DFT results

r²SCAN run on B2 ScPd, substitutional Ag on the Pd site, x_Ag = 12.5% (remark: doubtful: the k-mesh, or the interpolation on it, may be too coarse) finished: mean distance from the doped site to its 8 nearest neighbours = 2.890 Å
HSE06 run on In2ZrI6 (space group No. 148), nanosheet, N = 2 layers (remark: doubtful: the run may have ended in a false, metastable or unconverged electronic or spin state) finished: theoretical smallest direct gap = 2.008 eV
B3LYP run on GeHfO3 (space group R3m) finished: theoretical widest gap near the Fermi level = 5.255 eV, theoretical gap between filled and empty levels = 5.255 eV
HSE06 run on Sr7Pd2Ag2 (space group No. 44), neutral antisite Ag on the Sr sublattice (next to 3 Ag), 33-site supercell finished: density of states within about 0.4 eV of the Fermi level = 0.480 states/eV per atom
PBEsol run on In3AlAs4 (space group No. 166), substitutional Pb on the In site (site 2 of 2), on 1 of 12 sublattice sites finished: substitution energy = 0.3 eV
PBEsol run on PbMgAsO4F (space group No. 15) finished: volume = 13 Å³/atom
r²SCAN run on Ag12GaSn3 (space group No. 123) finished: lattice constant a = 4.186 Å, lattice constant c = 16.75 Å
PBEsol run on NiAu4Cu5 (space group No. 123) finished: bulk modulus = 176 GPa
PBEsol run on FeCo4Ni3 (space group No. 160), (11-20) facet, 6.1-Å-thick slab finished: mean distance to the nearest neighbour = 2.358 Å, distance between the film's outermost nuclei = 4.945 Å, shortest distance between two atoms = 2.310 Å
SevenNet-0 (machine-learned potential) run on Zr2TiRuN4 (space group No. 11) finished: energy of formation = -1.1 eV/atom
B3LYP run on Ca3SiO (space group Imma), S substituting for O, 25% S finished: theoretical widest gap near the Fermi level = 1.695 eV, theoretical gap between filled and empty levels = 1.695 eV; vs measured: undoped Ca3SiO (Imma): band gap 0.87 eV (powder, diffuse reflectance)
PET-OMAD-S (machine-learned potential) run on HfNbV2C4 (space group No. 160) finished: shear modulus (Hill average) = 170.6 GPa, Young's modulus (Hill average) = 424.0 GPa, elastic constant C11 = 501.1 GPa, elastic constant C12 = 156.4 GPa, elastic constant C13 = 175.6 GPa, elastic constant C33 = 452.4 GPa